DFT results

Zn2Si3O8 [C2/m] by DFT-HSE06 => unit-cell parameter a 12.30 Å, lattice parameter b 2.750 Å, lattice parameter c 9.166 Å
In6N2P3Sb [Pm], Se incorporated on the P sublattice (Se(P)) (site 3 of 3), 1 in 6 by DFT-r2SCAN => unit-cell parameter a 5.597 Å, lattice parameter b 4.049 Å, lattice parameter c 12.47 Å, average nearest-neighbor distance at the 4-coordinate dopant site 2.806 Å, volumetric strain based on volume per atom 1.777 %
fluorite-type PtAl2, Mg incorporated on the Al sublattice (Mg(Al)), 1 in 16 by DFT-r2SCAN => unit-cell parameter a 5.922 Å, average nearest-neighbor distance at the 4-coordinate dopant site 2.632 Å, volumetric strain based on volume per atom 0.911 %
TaPd14Cu [P4/mmm] by DFT-r2SCAN => unit-cell parameter a 5.546 Å, lattice parameter c 7.718 Å
YPS [Pnma], Te incorporated on the S sublattice (Te(S)) (site 2 of 2), 1 in 16 by DFT-r2SCAN => unit-cell parameter a 5.404 Å, lattice parameter b 5.362 Å, lattice parameter c 16.84 Å, average nearest-neighbor distance at the 5-coordinate dopant site 2.956 Å, volumetric strain based on volume per atom 1.593 %
BaPdCuGa2 [Cmme], Au incorporated on the Pd sublattice (Au(Pd)), 1 in 6 by DFT-r2SCAN => unit-cell parameter a 6.282 Å, lattice parameter b 6.237 Å, lattice parameter c 10.84 Å, average nearest-neighbor distance at the 4-coordinate dopant site 2.587 Å, volumetric strain based on volume per atom 0.463 %
Mg3PdAl3Ge2 [P-62m] by DFT-r2SCAN => unit-cell parameter a 6.733 Å, lattice parameter c 4.015 Å, density 4.271 g/cm3, average nearest-neighbour interatomic distance 2.638 Å, shortest interatomic contact 2.595 Å
TiIrRhIn [I-4m2], Mg incorporated on the In sublattice (Mg(In)), 1 in 8 by DFT-r2SCAN => unit-cell parameter a 4.232 Å, lattice parameter c 6.911 Å, average nearest-neighbor distance at the 12-coordinate dopant site 2.785 Å, volumetric strain based on volume per atom -0.673 %
B8 AlAs by DFT-r2SCAN => unit-cell parameter a 3.763 Å, lattice parameter c 5.895 Å
USeO5 [P2_1/m] by r²SCAN+D3(BJ) => unit-cell parameter a 4.239 Å, lattice parameter b 9.319 Å, lattice parameter c 5.352 Å, density 6.254 g/cm3, average nearest-neighbour interatomic distance 1.738 Å, β (conventional cell) 94.41 °; vs expt.: a = 5.408, b = 9.278, c = 4.255 Å (diffraction, on the paper's own axes)
La2NiGeO6 [C2/m], Al incorporated on the Ge sublattice (Al(Ge)), 1 in 4 by DFT-r2SCAN (remark: not the ground state) => unit-cell parameter a 9.490 Å, lattice parameter b 5.431 Å, lattice parameter c 5.509 Å, average nearest-neighbor distance at the 6-coordinate dopant site 1.913 Å, volumetric strain based on volume per atom -1.304 %
ZrNbZn6 [P4/mmm], Mg incorporated on the Zn sublattice (Mg(Zn)) (next to 4 Nb and 8 Zn), 1 in 24 by DFT-r2SCAN => unit-cell parameter a 3.995 Å, lattice parameter c 7.903 Å, average nearest-neighbor distance at the 12-coordinate dopant site 2.822 Å, volumetric strain based on volume per atom 0.960 %